Simulation summary

GFN1-xTB (tight binding) predicts that Si4Ge3C [P-43m, #215] has a mean atomic volume of 19.5 Å^3/atom.
GGA-PBE predicts that Hf5C2N3 [R-3m, #166] (-3% biaxial strain in the (0001) plane) has a mean atomic volume of 11.5 Å^3/atom.
MACE-MPA-0 (machine-learned potential) predicts that the Fe-Co-Pd compound Fe2CoPd [P4/mmm, #123] has a mean atomic volume of 12.9 Å^3/atom.
PET-OMat-S (machine-learned potential) gives the Pt-Cu-Al compound PtCuAl [P3m1, #156] a mean atomic volume of 14.3 Å^3/atom.
PBEsol+D3 gives cesium lead bromide (CsPb2Br5) [I4/mcm, #140] a mean atomic volume of 32.3 Å^3/atom.
r2SCAN meta-GGA gives scandium tantalum vanadium oxide (Sc2TaVO8) [I-4, #82] a mean atomic volume of 10.7 Å^3/atom.
EAM (force field) gives TaW2 [Fmmm] (-0.75% biaxial strain in the (001) plane) a mean atomic volume of 16.3 Å^3/atom.
PET-OMat-S (machine-learned potential) gives Sc2YN3 [P-3m1] a mean atomic volume of 12.6 Å^3/atom.
GGA-PBEsol gives the Au-Cu-Sn compound AuCu5Sn6 [P-3m1, #164] a mean atomic volume of 19.0 Å^3/atom.
BLYP gives yttrium thallium zinc phosphide (Y3TlZnP4) [P-43m, #215] (at 1 GPa) a mean atomic volume of 31.1 Å^3/atom.
GGA-PBEsol gives indium gallium aluminum arsenide (InGa3Al2As6) [P3m1, #156] (-0.5% biaxial strain in the (11-20) plane) a mean atomic volume of 23.5 Å^3/atom.
PBE+D3(BJ) gives In3P2Sb [I-4m2, #119] a mean atomic volume of 28.3 Å^3/atom.
r2SCAN meta-GGA predicts that Al6SbAs5 [P3m1] has a mean atomic volume of 24.0 Å^3/atom.
r2SCAN meta-GGA predicts that Fe3CoNi8 [Pmmm] has a mean atomic volume of 10.9 Å^3/atom.
MACE-MPA-0 (machine-learned potential) predicts that TiHf2C2N [I4mm, #107] has a mean atomic volume of 11.5 Å^3/atom.
GFN1-xTB (tight binding) gives Ge3C2 [Imm2, #44] (at 8 GPa) a mean atomic volume of 13.6 Å^3/atom.
DFT-LDA gives cadmium nitride (CdN2) [I4/mmm, #139] a mean atomic volume of 32.3 Å^3/atom.
GGA-PBE predicts that cadmium lead sulfide (CdPbS2) [P4/mmm, #123] (at 4 GPa) has a mean atomic volume of 22.6 Å^3/atom.
GGA-PBEsol gives CoNi4Si10 [R-3m] a mean atomic volume of 12.9 Å^3/atom.
PET-OMat-S (machine-learned potential) predicts that cesium sodium gallium fluoride (Cs2NaGaF6) [Fm-3m, #225] has a mean atomic volume of 17.3 Å^3/atom.
GGA-PBE gives CaAgAs [P-62m] a mean atomic volume of 21.8 Å^3/atom. As measured, CaAgAs (P-62m) has a volume of 21.32 Å³/atom (diffraction).
PET-OMAD-S (machine-learned potential) predicts that Nb2AsP [Cm, #8] (+0.8% uniaxial strain along [100]) has a mean atomic volume of 16.4 Å^3/atom.
GGA-PBEsol gives molybdenum niobium titanium oxide (MoNbTi2O8) [C2/m, #12] (at 2 GPa) a mean atomic volume of 10.8 Å^3/atom.
PET-OMat-S (machine-learned potential) gives cesium zinc chloride (Cs3ZnCl5) [I4/mcm, #140] a mean atomic volume of 36.7 Å^3/atom. When it is measured, the volume is 34.39 Å³/atom (292 K, diffraction).
PET-OMAD-S (machine-learned potential) predicts that gamma-CuTi-type TiAg has a mean atomic volume of 16.5 Å^3/atom. When TiAg (P4/mmm) is measured, the volume is 17.17 Å³/atom (diffraction).
GGA-PBEsol predicts that tungsten molybdenum sulfide (WMoS6) [P4/mmm, #123] has a mean atomic volume of 24.9 Å^3/atom.
GGA-PBEsol predicts that the Ti-Pd-Au compound Ti2PdAu [Pmm2, #25] has a mean atomic volume of 15.6 Å^3/atom.
GGA-PBE predicts that B2 VRu has a mean atomic volume of 13.6 Å^3/atom. Experiment gives VRu (Pm-3m) a volume of 13.37 Å³/atom (diffraction).
PET-OMat-S (machine-learned potential) predicts that MoMnAl [I4mm] has a mean atomic volume of 13.6 Å^3/atom.
GGA-PBEsol predicts that gold tin antimonide (Au3SnSb) [P2/m, #10] has a mean atomic volume of 22.6 Å^3/atom.
PET-MAD-S 1.6 (machine-learned potential) predicts that L12 LaPd3 [Pm-3m, #221] has a mean atomic volume of 18.5 Å^3/atom. In experiments on it, the volume is 18.98 Å³/atom (diffraction).
GGA-PBE predicts that TiCoGe2Si2 [R3m, #160] has a mean atomic volume of 15.7 Å^3/atom.